According to r²SCAN, KSnAsCl2 (P-6m2) has an electronic DOS in a window of about ±0.2 eV centered on the Fermi energy of 0.741 states/eV per atom.
According to PBE, SiC (silicon carbide) (P3m1) (under uniaxial strain of +3% in the [0001] direction, other dimensions fixed) has an effective mass of electrons of 0.35 m₀. When unstrained SiC (phase not stated) is measured, the electron mass is 0.6 m_e (mean value).
According to PBEsol, Sr2TiN2Br2 (I4/mmm) (at 10 GPa) has a ΔV/V_0 of -13.14 %.
According to HSE06, VTiNbO6 (Cm) (under biaxial strain of +3% in the (001) plane) has a calculated bandgap of 2.29 eV.
According to PBE, a two-dimensional crystal of GaSe (gallium selenide) (same cell size and shape as GaTe) has an electron affinity of 5.27 eV.
According to PBEsol, Zr2Ni (I4/mcm) (at 4.5 GPa) has a V/N of 17.1 Å3/atom. Experimentally, Zr2Ni (I4/mcm) at ambient pressure has a volume of 18.32 Å³/atom (diffraction).
According to r²SCAN, BaCaSn2O6 (Amm2) (remark: doubtful) has a hole effective mass (harmonic mean over directions) of 1.372 m₀.
At the PBE+D3(BJ) level, Ga4TeSeS2 (P3m1) shows a lowest Γ-point phonon frequency excluding acoustic modes (imaginary reported as negative) of 21.32 1/cm.
At the PBEsol level, In6AlP5As2 (R3m) shows an effective mass of electrons of 0.04 m₀.
According to PBEsol, CoRu (Pmm2) has a density ρ of 11.29 g/cm^3, a mean NN distance of 2.485 Å, a cell length a of 2.584 Å, a b-axis length of 3.587 Å, a unit-cell parameter c of 7.615 Å and an average nearest-neighbor distance at the 12-coordinate Ru site of 2.562 Å.
At the MACE-MPA-0 (machine-learned potential) level, Ta3Ru2Rh2Co5 (Pmm2) (under biaxial strain of +1.5% in the (001) plane) shows a strain-induced change in total energy of 5.770 meV atom⁻¹ and an average in-plane stress (tensile positive) of 4.373 GPa.
At the MACE-MPA-0 (machine-learned potential) level, Ba2ScBiO6 (P4/mmm) shows an E_f of -2.51 eV per atom.
According to PBEsol, CdFeOS (R3m) (-1.5% [0001] uniaxial strain) (remark: doubtful: the average over energy may be far from the value at the Fermi level itself, and can even change the other way) has an electronic DOS in a window of about ±0.2 eV centered on the Fermi energy of 0.698 states/eV per atom.
According to SevenNet-0 (machine-learned potential), CuInPCl (P-6m2) has a lowest Γ-point phonon frequency excluding acoustic modes (imaginary reported as negative) of -31.14 1/cm.
At the PBE level, TiSi2C3 (P3m1) shows an electronic DOS in a window of about ±0.2 eV centered on the Fermi energy of 0.341 states/eV per atom.
At the PBEsol level, Fe4N (tetrairon nitride) (Pm-3m) (+1% [001] uniaxial strain) (remark: doubtful) shows a net magnetization of 1.60 μB/atom. When unstrained Fe4N (Pm-3m) is measured, the saturation moment per atom is 1.78 μB (0 K, absolute saturation).
According to PBEsol, D03 TaW3 has a V/N of 16.1 Å3/atom.
According to r²SCAN, AgLi2CuS2 (P-6m2) has a calculated direct gap E_g,dir of 0.637 eV.
According to PBEsol, zinc-blende InP (F-43m) (-1.5% uniaxial strain along [110]) has a density ρ of 4.798 g/cm^3, a mean NN distance of 2.536 Å, a smallest first-neighbour distance of indium of 2.536 Å, a maximum first-shell In–neighbour separation r_max of 2.544 Å and a mean strain normal to the load axis of 0.418 %. In experiments on unstrained InP (cubic, F-43m), the density is 4.79 g/cm³.
At the PBE+D3(BJ) level, GaS (gallium(II) sulfide) (P-6m2) shows an ε_s of 9.0. Experimentally, GaS (P63/mmc) has a static permittivity of 8.63 (average over crystal directions).
According to r²SCAN, Lu2CrFeO6 (P21/c) has a net magnetization of 0.20 μB/atom.
According to LDA, SnGe6Si (Cm) (under biaxial strain of +3% in the (001) plane) has a V/N of 24.5 Å3/atom.
At the HSE06@PBE level, a sheet of SnGeSeTe (+1.6% uniaxial strain along a shortest lattice vector, other dimensions held) (remark: doubtful) shows an IP of 4.11 eV.
At the PBE+D3 level, Cd2ZnSTe2 (Imm2) (under biaxial strain of -2% in the (001) plane) shows a V/N of 29.0 Å3/atom.